DFT results

DD-RSH-CAM predicts that Pb3TeSeBr2 [P-1] has a computed E_gap of 1.56 eV. HISS gives L21 TaCo2Al a computed E_gap of 0.00 eV. As measured, Li2O (Fm-3m) has a band gap of 8.0 eV (single crystal). HISS gives dilithium oxide [Fm-3m] a computed E_gap of 7.55 eV. As measured, bulk Lu2Si2O7 (C2/m) has an optical gap of 7.15 eV (10 K, exciton peak in synchrotron VUV luminescence excitation). HISS predicts that the (010) surface of Lu2Si2O7 [P21/c] (10.6 Å film) has a computed E_gap of 6.53 eV. In experiments on CdSnO3 (Pnma), the band gap is 3.0 eV (powder). DFT (PBEsol) gives CdSnO3 [R3c] (remark: doubtful) a computed E_gap of 0.72 eV. Experimentally, ZrTe3 (P21/m) has a band gap of 0 eV (monoclinic, a metal, no gap). MGGAC predicts that zirconium tritelluride [P21/m] has a computed E_gap of 0.00 eV. HISS gives the (110) face of scandium indium zinc selenide ScInZnSe3 [Cmcm] (film thickness 11.2 Å) a computed E_gap of 2.62 eV. HSE06 hybrid DFT predicts that the (010) face of Zn5S3Se2 [Imm2] (film thickness 9.7 Å) has a computed E_gap of 3.09 eV. HSE06 hybrid DFT gives the (11-20) face of indium tin antimonide InSnSb [P3m1] (film thickness 8.6 Å) a computed E_gap of 0.00 eV. HLE16 gives the strontium calcium oxide SrCa4O5 [C2/m] a computed E_gap of 4.58 eV. HSE06 hybrid DFT gives Ni6SnTeSe [I4mm] a computed E_gap of 0.00 eV. WC predicts that AuAg intermetallic [P-6m2] has a computed E_gap of 0.00 eV. PBEsol+DMFT gives the (001) face of chromium hafnium carbide Cr2Hf2C3 [C2/m] (film thickness 14.5 Å) a computed E_gap of 0.00 eV. DFT-LDA predicts that the (11-20) face of gold silver indium antimonide Au2AgInSb [P3m1] (film thickness 8.6 Å) has a computed E_gap of 0.00 eV. HISS gives the (100) face of tricopper germanide [I4/mmm] (film thickness 11.0 Å) a computed E_gap of 0.00 eV. RS-DDH gives ScGaAl2N4 [Pm] a computed E_gap of 4.72 eV.